Calculated properties

Compound  Symmetry  System  Theory  V/N [Å3/atom]  observed
cubic Laves phase ZrW2  -  +2.25% (001) biaxial strain  revPBE  19  unstrained ZrW2 (Fd-3m): volume 18.36 Å³/atom (diffraction)
CsLuScCAs  Pmm2  -  PET-OMat-S (machine-learned potential)  31  -
Hf2VN3  P-3m1  -  PBEsol  10  -
phosphorus tribromide  P63  -  rev-vdW-DF2  32  -